DFT results

Compound, Symmetry, System, Method, Remark, Result, lab value
Ga2AlAs2Sb, I-4m2, -, DFT-HSE06, -, calculated E_g^dir 0.911 eV, -
MoFe2Al, Fm-3m, -, AM05, not the ground state, DOS near E_F (about ±0.2 eV) 0.947 states/eV per atom; mean magnitude of the group velocity on the Fermi surface 1.765 10⁵ m/s; spin polarisation in the vicinity of the Fermi level 79.10 %; maximum local spin moment 0.443 Bohr magnetons, -
TaWCN, Pmm2, -, DFT-PBE, -, DOS near E_F (about ±0.2 eV) 0.092 states/eV per atom, -
fcc nickel, -, -, DFT (LDA), -, average volume per atom 10 Å^3/atom, volume 10.94 Å³/atom (diffraction)
TiTa2NbO8, Cmm2, -, WC, -, DOS near E_F (about ±0.4 eV) 0.436 states/eV per atom, -
lutetium monosulfide, P6_3/mmc, -, DFT-PBE, -, DOS near E_F (about ±0.2 eV) 0.613 states/eV per atom; mean magnitude of the group velocity on the Fermi surface 4.260 10⁵ m/s; polycrystalline shear modulus in the Voigt-Reuss-Hill approximation 52.23 GPa; VRH-averaged elastic modulus E 133.5 GPa; ΔE relative to the B1 phase 91.85 meV/atom, -
InAlP2, P3m1, uniaxially strained by +3% along [1-100], DFT (LDA), -, CBM effective mass 0.39 m₀, -
BiSbSe2I2, Pmn2_1, -2.25% biaxial strain parallel to (010), PET-OMat-S+D3(BJ) (machine-learned potential), -, average volume per atom 30 Å^3/atom, -
Nb2N3, P-3m1, -, DFT-PBEsol, -, C33 747.9 GPa; C44 143.6 GPa; Poisson's ratio ν_H in the Hill approximation 0.280; polycrystalline longitudinal sound velocity 8.535 km s⁻¹; v_t (polycrystal) 4.717 km s⁻¹; θ_D from the mean sound velocity 720.0 K, -
Rh2NiCu, Cm, -, DFT (LDA), -, calculated VBM–CBM gap 0.0 eV, -
HfMoCN, Pm, -, PET-OMat-S (machine-learned potential), -, polycrystalline shear modulus in the Voigt-Reuss-Hill approximation 128.0 GPa; VRH-averaged elastic modulus E 328.9 GPa, -
HfSn3O8, Pmmm, at 6 GPa, DFT-PBEsol, -, calculated E_g^dir 1.246 eV, -
Pt2GeSi, P2_1/m, -, DFT-PBE, -, DOS near E_F (about ±0.2 eV) 0.249 states/eV per atom, -
InGa2AlO6, R3, uniaxially strained by +1% along [1-100], DFT-r2SCAN, -, strain-induced change in total energy 0.866 meV/atom; stress along the uniaxial loading direction (positive for tension) 2.799 GPa, -
K2LiSb, Cmcm, -, DFT-PBE, -, reciprocal of the direction-averaged inverse hole effective mass 1.528 m₀; polycrystalline shear modulus in the Voigt-Reuss-Hill approximation 8.33 GPa; VRH-averaged elastic modulus E 20.99 GPa; Poisson's ratio ν_H in the Hill approximation 0.260; polycrystalline longitudinal sound velocity 3.284 km s⁻¹, -
hieratite (potassium hexafluorosilicate), -, "uniaxial [001] strain of +1.6%, laterally clamped", DFT-PBE, -, mean nearest-neighbor separation 1.993 Å; shortest Si nearest-neighbour distance 1.720 Å; longest center-to-vertex distance in the Si coordination polyhedron 1.723 Å, -